DFT results

crystal; space group; system; method; result; lab value
θ-TaN; P-6m2; +1.5% biaxial strain in the (10-10) plane; HSE06; V/N 10.9 A^3/atom; unstrained TaN (P-6m2): volume = 10.78 Å³/atom (diffraction)
NiFe5; P2/m; -; HISS; computed band gap 0.00 eV; -